DFT results

inverse spinel iron orthotitanate (Imma) was studied in rev-vdW-DF2, where its a-axis lattice constant equals 5.821 Å, its b equals 5.994 Å and its c lattice constant equals 8.501 Å.
Within PBE+U, tetragonal erbium orthovanadate (ErVO4) (I4_1/amd) (remark: 4f levels left out) is found to have a theoretical direct band gap of 2.96 eV.
When ZnWO4 (P2/c) is measured, the highest zone-centre phonon is 906.9 cm⁻¹ (wolframite, highest Raman-active mode (Ag); infrared modes not listed, Raman spectroscopy). Within PBE, monoclinic zinc tungstate (ZnWO4) (P2/c) (remark: without LO-TO splitting) is found to have a maximum zone-center phonon frequency (no LO-TO splitting) of 861 cm⁻¹.
Experiment gives AgAuTe4 (P2/c) a bulk modulus of 41.1 GPa (low-pressure monoclinic P2/c, single crystal, 300 K, high-pressure XRD). sylvanite AgAuTe4 was studied in PBEsol, where its bulk modulus B0 equals 39 GPa.
Experimentally, PbBr2 (Pnma) has an optical gap of 3.93 eV (8 K, two-photon excitation spectroscopy). orthorhombic lead bromide (geometry: r2SCAN-rVV10) was studied in B3LYP, where its theoretical band gap Eg equals 4.43 eV.
hexagonal lutetium manganite (P6_3cm) was studied in revPBE+D3, where its heat of formation equals -2.61 eV per atom.
When CsCdInTe3 (C2/c) is measured, the band gap is 1.78 eV (monoclinic). Within G0W0 from r2SCAN, plus r2SCAN's shift by spin-orbit coupling, monoclinic CsCdInTe3 (C2/c) (geometry: r2SCAN-rVV10) is found to have a theoretical band gap Eg of 2.34 eV.
double perovskite barium nickel tungstate was studied in PBE (remark: in its own antiferromagnetic order), where its total magnetic moment per atom equals 0.00 Bohr magnetons per atom.
Experimentally, Dy2S3 (Pnma) has a band gap of 1.77 eV (orthorhombic). alpha-dysprosium(III) sulfide (r²SCAN-relaxed geometry) was studied in r2SCAN0 (remark: 4f levels left out), where its theoretical direct band gap equals 2.41 eV.
Within HSEsol, AlB2-type magnesium diboride (P6/mmm) (remark: the same as without the splitting, since it is a metal in HSEsol) is found to have a NAC-corrected ω_max at Γ of 740 cm⁻¹.
As measured, Sr3Cu2Sc2O5S2 (I4/mmm) has a volume of 15.42 Å³/atom (diffraction). Within r2SCANh, tetragonal Sr3Cu2Sc2O5S2 (I4/mmm) is found to have a mean atomic volume of 15.3 Å^3/atom.
Within PBE0, LiCrGe2O6 (P21/c) is found to have a polycrystalline shear modulus G of 64.5 GPa, an E_iso of 161 GPa, an isotropic Poisson ratio ν of 0.249, an elastic modulus C11 of 203 GPa, an elastic modulus C12 of 85.1 GPa and an elastic modulus C13 of 66.1 GPa.
Experimentally, TbPO4 (I41/amd) has a volume of 12.18 Å³/atom (diffraction). Within vdW-DF2, zircon-type terbium phosphate is found to have a mean atomic volume of 12.8 Å^3/atom.
Within BLYP, stibnite antimony trisulfide (Pnma) (remark: it relaxed far from the starting structure; without LO-TO splitting) is found to have a maximum zone-center phonon frequency (no LO-TO splitting) of 327 cm⁻¹.
As measured, CdTeO3 (phase not stated) has a band gap of 3.9 eV (direct). Within PBE0, β-CdTeO3 (Pnma) (on the r2SCAN structure) is found to have a theoretical band gap Eg of 4.55 eV.
Heusler LiPd2Ge (Fm-3m) was studied in r2SCANh, where its heat of formation equals -0.63 eV per atom.
In the lab, Ba2GdInTe5 (Cmc21) shows a = 4.501 Å (153 K, X-ray diffraction, on the paper's own axes). Ba2GdInTe5 (Cmc21) was studied in PBE, where its a-axis lattice constant equals 4.598 Å, its b equals 20.596 Å and its c lattice constant equals 14.272 Å.
RbOs2O6 (Fd-3m) was studied in rVV10, where its site-resolved spin magnetic moment of Os equals 0.00 μB.
Within r2SCAN+rVV10, orthorhombic lithium borohydride is found to have a cohesive energy per atom of 3.25 eV per atom.
In experiments on YbS (Fm-3m), the zone-centre LO phonon is 272 cm⁻¹ (IR). Within OFR2, rock-salt YbS (Fm-3m) (remark: the same as without the splitting, since it is a metal in OFR2) is found to have a NAC-corrected ω_max at Γ of 237 cm⁻¹.
Measurements on IrSb3 (Im-3) find a volume of 24.73 Å³/atom (diffraction). IrSb3 (Im-3) was studied in HSE06+D3, where its mean atomic volume equals 24.0 Å^3/atom.
H-phase Ti2AlC was studied in OFR2 (remark: the same as without the splitting, since it is a metal in OFR2), where its NAC-corrected ω_max at Γ equals 650 cm⁻¹.
Within optB86b-vdW, orthorhombic LuNiC2 (Amm2) is found to have a mean atomic volume of 11.4 Å^3/atom.
Measurements on SrO2 (I4/mmm) find a = 5.03 Å (CaC2 type, larger face-centred tetragonal cell). tetragonal strontium peroxide (SrO2) (I4/mmm) was studied in r2SCAN+D3, where its a-axis lattice constant equals 3.526 Å and its c lattice constant equals 6.635 Å.